Q: What does DFT-PBE give for rock salt indium nitride (Fm-3m, cubic)?
A: The mean atomic volume is 13 Å^3/atom.
As measured, InN (P63mc) has a volume of 15.39 Å³/atom (diffraction).

Task: estimate the DFT-PBEsol result for ordered In0.5Ga0.5P0.5Sb0.5 (P3m1, trigonal).
Answer: mean atomic volume 27 Å^3/atom

Q: What does PET-OMAD-S (machine-learned potential) give for Co9 Nb1 Ta1 Ti1 (P4mm, tetragonal) (+0.8% equibiaxial strain in (001))?
A: The mean atomic volume is 11 Å^3/atom.

Q: What does SevenNet-l3i5 (machine-learned potential) give for ordered CaZr0.5Hf0.5O3 (P4/mmm, tetragonal)?
A: The mean atomic volume is 14 Å^3/atom.

Q: What does DFT-PBEsol give for N2 Sc1 Y1 (P4/mmm, tetragonal) ([110] axis strained uniaxially by -1%)?
A: The mean atomic volume is 13 Å^3/atom.

Task: estimate the DFT-PBE result for ordered Sn0.25Si0.75 (P-4m2, tetragonal).
Answer: mean atomic volume 24 Å^3/atom

Task: estimate the DFT-PBE result for ordered AlP0.25As0.75 (Cm, monoclinic).
Answer: mean atomic volume 23 Å^3/atom

Q: What does SevenNet-0 (machine-learned potential) give for half-Heusler YPdBi (F-43m)?
A: The mean atomic volume is 26 Å^3/atom.

Q: What does DFT-PBEsol give for Ge2SiN4 (Pm)?
A: The mean atomic volume is 12 Å^3/atom.

Q: What does DFT-PBE give for As3 Bi1 Ca3 P2 Zn6 (P31m, trigonal)?
A: The mean atomic volume is 22 Å^3/atom.

Q: What does PBE+D3(BJ) give for Mo1 Se2 Te2 Ti1 (Pm, monoclinic) (pressure: 0.5 GPa)?
A: The mean atomic volume is 22 Å^3/atom.

Q: What does DFT-PBE give for wurtzite aluminum nitride (P63mc, hexagonal)?
A: The mean atomic volume is 11 Å^3/atom.
In the lab, it shows a volume of 10.43 Å³/atom (diffraction).

Task: estimate the PET-OMAD-S (machine-learned potential) result for As3 Cu1 Mg4 (P-6m2, hexagonal).
Answer: mean atomic volume 21 Å^3/atom

Q: What does AM05 give for Ge3 Si5 Sn4 (Cm, monoclinic) (+2% equibiaxial strain in (010))?
A: The mean atomic volume is 28 Å^3/atom.

Q: What does CHGNet 0.3.0 (machine-learned potential) give for ordered Sn0.125Si0.375Ge0.5 (P-43m, cubic)?
A: The mean atomic volume is 24 Å^3/atom.

Q: What does SCAN give for ordered CdSe0.5Te0.5 (P-4m2, tetragonal)?
A: The mean atomic volume is 31 Å^3/atom.

Q: What does DFT-r2SCAN give for ordered Ta0.5Nb0.5C (P-6m2, hexagonal)?
A: The mean atomic volume is 13 Å^3/atom.

Task: estimate the DFT-PBE result for rock-salt SnTe (Fm-3m).
Answer: mean atomic volume 33 Å^3/atom
In the lab, it shows a volume of 31.45 Å³/atom (diffraction).

Task: estimate the DFT-PBEsol result for Pb3 Pd8 Si1 (P-6m2, hexagonal).
Answer: mean atomic volume 17 Å^3/atom

Q: What does rev-vdW-DF2 give for Se2 Te6 Ti3 W1 (P3m1, trigonal)?
A: The mean atomic volume is 25 Å^3/atom.

Task: estimate the MACE-MPA-0 (machine-learned potential) result for Au4 Cu2 Pd3 Sb3 (P3m1, trigonal).
Answer: mean atomic volume 21 Å^3/atom

Task: estimate the DFT-PBE result for Mo1 N1 W1 (I41md, tetragonal) ([110] axis strained uniaxially by -2%).
Answer: mean atomic volume 12 Å^3/atom

Task: estimate the DFT-r2SCAN result for Ag1 Au1 Ba2 Bi2 (P-6m2, hexagonal).
Answer: mean atomic volume 33 Å^3/atom

Q: What does DFT-PBEsol give for Bi1 Fe1 O6 Pb1 Ti1 (Imm2, orthorhombic) (-1% equibiaxial strain in (100))?
A: The mean atomic volume is 13 Å^3/atom.

Task: estimate the r2SCAN+SOC result for L12 PaIr3 (-1.2% equibiaxial strain in (001)).
Answer: mean atomic volume 17 Å^3/atom
In experiments on unstrained PaIr3 (Pm-3m), the volume is 16.57 Å³/atom (diffraction).

Q: What does DFT-PBEsol give for Hf1 N2 V1 Zr2 (Amm2, orthorhombic)?
A: The mean atomic volume is 14 Å^3/atom.

Task: estimate the DFT-PBEsol result for Ba1 Pb3 (R-3m, rhombohedral).
Answer: mean atomic volume 33 Å^3/atom

Q: What does non-SCC DFTB (tight binding) give for α-quartz silica (P3221, trigonal) (+2% equibiaxial strain in (0001))?
A: The mean atomic volume is 13 Å^3/atom.
Measurements on unstrained SiO2 (P3221) find a volume of 12.56 Å³/atom (diffraction).

Q: What does PET-MAD-S 1.6 (machine-learned potential) give for hexagonal close-packed titanium (pressure: 2 GPa)?
A: The mean atomic volume is 17 Å^3/atom.
In the lab, Ti (P63/mmc) at ambient pressure shows a volume of 17.66 Å³/atom (diffraction).

Q: What does PBE+D3 give for 3C-silicon carbide (F-43m, cubic)?
A: The mean atomic volume is 10 Å^3/atom.
In experiments on it, the volume is 10.35 Å³/atom (diffraction).

Q: What does MACE-MPA-0 (machine-learned potential) give for InGaAs2 (Cm)?
A: The mean atomic volume is 27 Å^3/atom.

Task: estimate the PET-OMat-S+D3(BJ) (machine-learned potential) result for ordered Hf0.5Ti0.5O2 (P-421m, tetragonal).
Answer: mean atomic volume 12 Å^3/atom